In the lab, Mg3Sb2 (P-3m1) shows a longitudinal speed of sound of 3.794 km/s (polycrystal, resonant ultrasound spectroscopy), a transverse speed of sound of 1.98 km/s and a Debye temperature of 241 K (single crystal, calorimetric, T^3 term of low-temperature heat capacity). When Mg3Sb2 (P-3m1) is calculated with PBEsol+SOC, the C44 is 17.32 GPa, the Voigt-Reuss-Hill Poisson ratio ν_VRH is 0.322, the longitudinal sound speed in the polycrystalline material is 4.111 km/s, the transverse elastic wave velocity in the polycrystal is 2.107 km/s and the Debye temperature (elastic) is 237.9 K.

When ZrTeSe (P3m1) is calculated with PBE+D3(BJ), the formation energy is -1.12 eV atom⁻¹.

We ran GGA-PBE on MoHfS5 (Pm) (2.5 GPa) and found that its volumetric mass density is 4.379 g/cm^3, its average nearest-neighbour interatomic distance is 2.322 angstrom and its mean radius of the first coordination shell around the sulfur site is 2.429 angstrom.

When RuHfN2 (P4/mmm) is calculated with GGA-PBEsol, the average volume per atom is 10.5 Å3/atom.

We ran PET-OMAD-S (machine-learned potential) on perovskite SnBaO3 ((110) in-plane biaxial strain of +1.2%) and found that its lowest ω_opt(Γ) (< 0 if imaginary) is 99.85 cm-1.

We ran MACE-MPA-0 (machine-learned potential) on Pb2ScKO6 (Amm2) and found that its average volume per atom is 15.8 Å3/atom.

We ran r²SCAN on WTiN2 (P-6m2) (P-6m2 atomic arrangement with 8% mixed pairs) and found that its average volume per atom is 10.0 Å3/atom.

We ran r²SCAN on K2SbNbO6 (Pm) (+4.5% shear strain between [100] and [010]) and found that its strain energy per atom is 8.789 meV per atom and its shear stress τ is 4.802 GPa.

When Pd3Fe2Mn (Pmmm) is calculated with MACE-MPA-0 (machine-learned potential), the lowest ω_opt(Γ) (< 0 if imaginary) is 83.19 cm-1.

We ran GGA-PBE on SnSi2 (I4/mmm) and found that its density of states within about 0.2 eV of the Fermi energy is 0.485 states/eV per atom and its Fermi velocity averaged over the Fermi surface is 11.94 10⁵ m/s.

We ran PET-OMAD-S+D3(BJ) (machine-learned potential) on TiZr2HfO8 (Cmm2) ((001) in-plane biaxial strain of -4.5%) and found that its average volume per atom is 11.2 Å3/atom.

We ran GGA-PBE on CuBr2 (C2/m) (3 GPa) and found that its density of states within about 0.2 eV of the Fermi energy is 0.829 states/eV per atom and its Fermi velocity averaged over the Fermi surface is 3.044 10⁵ m/s.

When Sn2Hf2Se3S5 (Cm) (+4.5% shear, axes [010] and [100]) is calculated with SevenNet-l3i5+D3(BJ) (machine-learned potential), the strain energy per atom is 4.679 meV per atom and the shear stress τ is 1.422 GPa.

We ran GGA-PBEsol on LiYSi (P-62m) ((0001) in-plane biaxial strain of -1.2%) and found that its strain energy per atom is 2.206 meV per atom and its mean biaxial stress (tension positive) is -1.426 GPa.

When NbGaC2 (P63mc) (under biaxial strain of +3% in the (11-20) plane, other dimensions fixed) is calculated with GGA-PBEsol, the calculated direct band gap is 0.748 eV.

When HfSiO4 (P-421m) is calculated with r²SCAN, the m_h* (harmonic average over directions) is 2.142 mₑ.